Calculated properties

- orthorhombic Ti2Pd2GaSb (Ama2, no. 40), external pressure of 2.5 GPa: r2SCAN0 calculated energy gap 1.63 eV
- tetragonal Mg3BN3 (P4/mmm, no. 123): HSE12s calculated energy gap 1.38 eV
- monoclinic BiSbSeTe2 (C2, no. 5), external pressure of 1 GPa: r2SCAN+D3(BJ) calculated energy gap 0.19 eV
- monoclinic C6H6N2O4S (Cc, no. 9), [001], [010] shear strain component = +1.5%: GLLB-SC calculated energy gap 4.07 eV
- CdTe, [001], [110] shear strain component = +3%: DFT (PBEsol) calculated energy gap 0.56 eV; vs experimental value: unstrained CdTe (sphalerite, F-43m): band gap 1.5 eV (at Γ)
- monoclinic Ba2Ge2AsP3 (C2, no. 5), -1.6% [001] uniaxial strain: GLLB-SC calculated energy gap 1.13 eV
- tetragonal LiAgScAlS4 (I-4, no. 82), in the unit cell of LiAgAlGaS4: DD-r2SCANH calculated energy gap 4.15 eV
- orthorhombic BeTl2TiTe4 (Fmm2, no. 42): HSE06 hybrid DFT calculated energy gap 0.59 eV
- monoclinic V5Se2S2 (C2/m, no. 12): r2SCAN+D3(BJ) calculated energy gap 0.00 eV
- monoclinic V2Sn3S10 (C2/m, no. 12), in the unit cell of V2Sn3Se10: r2SCAN+D3(BJ) calculated energy gap 0.17 eV
- CdSe (Fm-3m), +1.5% uniaxial strain along [001]: DFT (PBEsol) calculated energy gap 0.00 eV; vs experimental value: unstrained CdSe (wurtzite, P63mc): band gap 1.73 eV
- rhombohedral Cd3BeSe4 (R3m, no. 160): r2SCAN meta-GGA calculated energy gap 1.33 eV
- tetragonal Pt2CoAl2 (I4/mmm, no. 139), in the unit cell of Ru2CoAl2: DFT (PBEsol) calculated energy gap 0.00 eV
- monoclinic TiNbSi4 (C2/m, no. 12), (001) biaxial strain, ε = +3%: WC calculated energy gap 0.00 eV
- trigonal Ga2AlAs2P (P3m1, no. 156): M06-SX calculated energy gap 1.80 eV
- rhombohedral NiNa2Mn2O6 (R3, no. 146): r2SCAN meta-GGA calculated energy gap 1.76 eV
- PbGe2Cl6 (C2/m), -3% uniaxial strain along [100]: PBE0 calculated energy gap 4.45 eV
- tetragonal KMnF3 (I4/mcm, no. 140), +3% [001] uniaxial strain: HSE12 (remark: not the ground state) calculated energy gap 4.51 eV
- trigonal TiSn3SSe7 (P3m1, no. 156), (0001) biaxial strain, ε = -0.75%: HSE06+D3 calculated energy gap 0.68 eV
- tetragonal AgAlSe2 (P-4m2, no. 115): HSE06 hybrid DFT calculated energy gap 1.83 eV; vs experimental value: AgAlSe2 (I-42d): band gap 2.7 eV (powder, diffuse reflectance)
- trigonal Mg2Al2S3Te2 (P-3m1, no. 164): rSCAN calculated energy gap 2.65 eV
- monoclinic Sc2Ge2O7 (C2/c, no. 15), in the unit cell of Al2Ge2O7: HSE06 hybrid DFT calculated energy gap 5.81 eV
- cubic TaNbWMo (P-43m, no. 215): HSE06 hybrid DFT calculated energy gap 0.00 eV
- tetragonal TiCoPtAl (I-4m2, no. 119): r2SCAN meta-GGA calculated energy gap 0.00 eV